Calculated properties

Within r²SCAN+rVV10, AlF₅Mn in Cmcm, orthorhombic is found to have a formation energy of -3.5 eV/atom. GaTeZr in I4/mmm, tetragonal was studied in DFT-r2SCAN, where its net magnetic moment equals 0.0 μB/atom. Within DFT-PBE, GaVMoO7 in P1 is found to have a net magnetic moment of 0.0 μB/atom. Lu3BiO6 in Ibca was studied in DFT-r2SCAN, where its calculated band gap equals 3.2 eV. MnN₄Th₂ in I4/mmm, tetragonal was studied in DFT-r2SCAN, where its volume equals 13 Å³/atom. Within r²SCAN+U, LiNi3O4 in Cmmm (element: Li) is found to have an energy above rivals once emptied of Li of -3 meV per atom. Fe₃NiSi₄ in R3, rhombohedral was studied in DFT-r2SCAN, where its bulk modulus equals 226 GPa. Within LAK, LiCaP in Pnma is found to have a density of 2.27 g/cm³ and an energy above competing phases of -67 meV/atom. Within r²SCAN+U, Fe₃Mg₃O₈ in C2/m, monoclinic is found to have a calculated least direct gap of 0.72 eV. Within DFT-r2SCAN, potassium hexachlorohafnate (K₂HfCl₆) in P2₁/c, monoclinic is found to have a density of 2.95 g/cm³, an energy above competing phases of -99 meV/atom and a cohesive energy of 4.03 eV/atom. EuMgPtSn in F-43m was studied in DFT-PBE, where its net magnetic moment equals 0.0 μB/atom. Within DFT-r2SCAN, lithium metagermanate (Li₂GeO₃) in P2₁/c, monoclinic is found to have a calculated least direct gap of 4.46 eV. In the lab, Li2GeO3 (Cmc21) shows an optical gap of 6.0 eV. Within DFT-PBE, cubic GeTe in Fm-3m is found to have a formation energy of -0.1 eV/atom. In the lab, GeTe (R3m) shows a formation enthalpy of -7.8 kcal/mol (298 K). Within r²SCAN+rVV10, Cd₃MnNaP₃ in R3m, rhombohedral is found to have a lead of parallel spins over the best other order of -338 meV per magnetic atom. Within PBEsol against the same mixture, BaGe₆ in R3̄c, rhombohedral (compare: mixture) is found to have an energy in PBEsol above the mixture of its competing phases of 95 meV per atom. YPtGe in Pnma was studied in DFT-r2SCAN, where its net magnetic moment equals 0.0 μB/atom. BeCs₂S₄Si in C2, monoclinic was studied in DFT-PBE, where its volume equals 30 Å³/atom. Within DFT-PBE, B₃La₂Na₃O₉ in Amm2, orthorhombic is found to have a net magnetic moment of 0.0 μB/atom. AlScSe₃ in C2/m, monoclinic was studied in DFT-HSE06, where its calculated band gap equals 1.9 eV. CuF3 in P6322 was studied in DFT-r2SCAN, where its density equals 4.79 g/cm³, its energy above competing phases equals 21 meV/atom and its cohesive energy equals 3.27 eV/atom. Within DFT-r2SCAN, BNbS in P3̄m1, trigonal is found to have a density of 5.13 g/cm³, a cohesive energy of 6.23 eV/atom and a states at Fermi level of 0.20 per eV per atom. Within DFT-PBE, LaBS3 in Pna21 is found to have a volume of 21 Å³/atom. Within DFT-PBE, BNbOSc in Pmmn, orthorhombic is found to have a calculated band gap of 0.0 eV. I₅Te₈Y₇ in Cm, monoclinic was studied in DFT-HSE06, where its calculated least direct gap equals 1.39 eV. Within DFT-r2SCAN, ordered Sr₀.₆Ca₀.₄Si in Cmcm, orthorhombic is found to have a formation energy of -0.6 eV/atom. Within r²SCAN+rVV10, CeF₈Hg₂ in I4̄2m, tetragonal is found to have a net magnetic moment of 0.0 μB/atom. Within DFT-HSE06, PdPt₃S₄ in P4₂/m, tetragonal is found to have a calculated least direct gap of 1.32 eV. B31 manganese phosphide (j: 0.38, double counting: fixed, kelvin: 600) was studied in PBEsol+DMFT at 600 K with J = 0.38 eV and a fixed double counting, where its magnetic ions' share of the states at the poorer edge of the gap by DMFT, taken as 0 if there is no gap or a wide band sets it equals 0.0 %. B₁₂Nb in Fm3̄m, cubic was studied in DFT-PBE, where its volume equals 8 Å³/atom. FeB-type CuEu was studied in DFT-r2SCAN, where its largest atomic moment equals 6.86 μB, its magnetisation equals 1.73 T, its size of the spin polarisation at Fermi level equals 28 % and its lead of parallel spins over the best other order equals 20 meV per magnetic atom. Within DFT-r2SCAN, KCuAu2S2 in C2/m is found to have a density of 6.06 g/cm³ and a cohesive energy of 3.43 eV/atom. Within DFT-r2SCAN, Sr2CoMnO5 in Cm is found to have a net magnetic moment of 0.0 μB/atom.